DFT results

MoIrO5 (Pmma, No. 51) was studied in HSE06, where its near-Fermi-level density of states (DOS, window half-width ≈ 0.4 eV) equals 0.225 states/eV per atom. Within r2SCAN+D3(BJ)-ATM, chlorothiazide form I (C7H6ClN3O4S2) (remark: doubtful: the cell isn't fully relaxed) is found to have a conduction-band effective mass of 4.80 m_e. Al3Cu8CoTi4 (P4/mmm, No. 123) (at 16 GPa) was studied in MS-B86bl, where its magnetization M equals 0.30 μB per atom. NaHf2N3 (P-3m1) was studied in BEEF-vdW (remark: doubtful), where its hole eff. mass (directional harmonic avg.) equals 0.473 m_e. Within RPA@r2SCAN, NiCu3 (P6_3/mmc, No. 194) is found to have a formation energy from the elements of 0.03 eV/atom. HgMg3N2O (P4/mmm, No. 123) was studied in r2SCAN, where its bulk modulus B_0 equals 126 GPa. Within r2SCAN, GaAlAu4Y6 (Fmmm, No. 69) is found to have a lattice constant a of 7.151 angstrom, a b-axis length of 7.154 angstrom, a lattice parameter c of 21.71 angstrom, a calculated density of 8.481 g/cc and a nearest-neighbor distance averaged over all atoms of 3.084 angstrom. Experiment gives NaReO4 (I41/a) a density of 5.39 g/cm³ (298 K). Within PBEsol, sodium rhenate(VII) (NaReO4) (I4_1/amd, No. 141) is found to have a calculated density of 4.538 g/cc, a lattice constant a of 6.181 angstrom, a lattice parameter c of 10.47 angstrom and a mean Na-site bond distance (CN = 12) of 3.207 angstrom. Within LDA, Ni3AgSb2Bi (Cm, No. 8) (+0.75% uniaxial strain along [001]) is found to have a near-Fermi-level density of states (DOS, window half-width ≈ 0.2 eV) of 0.452 states/eV per atom. Within HISS, Mo3Co4Sn2 (P-3m1) (+1.12% shear strain between [1-100] and [0001]) is found to have a magnetization M of 0.86 μB per atom. Within PBEsol, AuAlSTe (I212121) is found to have a formation energy from the elements of -0.37 eV/atom. Within vdW-DF2, VTaHf2S8 (P3m1, No. 156) (on the lattice of Hf2TaZrS8) is found to have a calculated E_g of 0.00 eV. Within PBEsol, GaCo4Sc5 (P4/mmm, No. 123) (+2.4% uniaxial strain along [100]) is found to have a volume of 15.4 A^3/atom. Cu2AuLa (Cmcm, No. 63) was studied in PBEsol, where its volume equals 18.8 A^3/atom. VTi4C2N3 (R3m, No. 160) was studied in PET-OMat-S (machine-learned potential), where its formation energy from the elements equals -1.28 eV/atom. Measurements on unstrained PdLa4O7 (C2/m) find a volume of 15.51 Å³/atom (diffraction). Within PET-OMAD-S (machine-learned potential), PdLa4O7 (C2/m, No. 12) (-0.5% uniaxial strain along [001]) is found to have a volume of 15.3 A^3/atom. Within HSE06, NiInCo4 (P-6m2, No. 187) (remark: doubtful) is found to have a formation energy from the elements of 0.03 eV/atom. Cu2ZrTe3 (Imm2) was studied in r2SCAN+SOC (remark: doubtful: it includes the strain energy of another functional's geometry), where its formation energy from the elements equals -0.38 eV/atom. Within HSE06, Mg2SnCdS4 (C2/m) (on the lattice of Mg2SnCdSe4) is found to have a calculated smallest direct gap of 2.472 eV. Within PBEsol, Al5Cu2NiCo2 (Cm, No. 8) (on the lattice of Ru2NiCu2Al5) is found to have a near-Fermi-level density of states (DOS, window half-width ≈ 0.2 eV) of 0.563 states/eV per atom. Within PBEsol, Bi3AsS3 (P2_1/m, No. 11) is found to have a Voigt–Reuss–Hill shear modulus of 26.41 GPa, a Hill Young's modulus E_H of 66.50 GPa, a Voigt-Reuss-Hill Poisson ratio ν_VRH of 0.259, a longitudinal wave velocity of the polycrystalline aggregate of 3.367 km/s, a transverse elastic wave velocity in the polycrystal of 1.921 km/s and a Debye temperature derived from elastic moduli of 213.3 K. Within r2SCAN+D3(BJ)-ATM, C14H4S12 (P-1, No. 2) (+2.4% biaxial strain in the (010) plane) is found to have a conduction-band effective mass of 2.65 m_e. PbCoZrLi (P4_2/mmc, No. 131) was studied in r2SCAN+rVV10, where its magnetization M equals 0.15 μB per atom. Within rev-vdW-DF2, WSeTe (P-1) (C2/m order) is found to have a near-Fermi-level density of states (DOS, window half-width ≈ 0.4 eV) of 0.278 states/eV per atom. Re2Sc2BC2 (P1, No. 1) was studied in PBEsol, where its formation energy from the elements equals -0.41 eV/atom. Mo2Ta5 (C2/m, No. 12) was studied in vdW-DF3-opt2, where its near-Fermi-level density of states (DOS, window half-width ≈ 0.2 eV) equals 0.892 states/eV per atom. GaCo6Fe5 (Immm, No. 71) was studied in HSE06, where its near-Fermi-level density of states (DOS, window half-width ≈ 0.4 eV) equals 0.128 states/eV per atom, its spin polarisation near the Fermi level equals 75.79 % and its maximum site-projected spin moment equals 3.242 μ_B. Experimentally, PtGe (phase not stated) has a band gap of 0 eV (a metal, no gap). PtGe (P-6m2) was studied in PBEsol, where its calculated E_g equals 0.00 eV. wadsleyite (dimagnesium silicate) (+2.4% biaxial strain in the (001) plane) was studied in r2SCAN, where its conduction-band effective mass equals 0.39 m_e. Ir3PuB2 (P6/mmm, No. 191) (+2.4% biaxial strain in the (0001) plane, other dimensions held) was studied in PBEsol (remark: without LO-TO splitting), where its highest Γ-point phonon frequency equals 624 cm^-1. IrFeZn6 (Pmm2) was studied in LDA (remark: not the ground state), where its near-Fermi-level density of states (DOS, window half-width ≈ 0.2 eV) equals 0.616 states/eV per atom, its spin polarisation near the Fermi level equals -45.58 % and its maximum site-projected spin moment equals 2.052 μ_B. Co3Eu2Ge5 (Ibam, No. 72) was studied in PBE+U, where its magnetization M equals 1.32 μB per atom.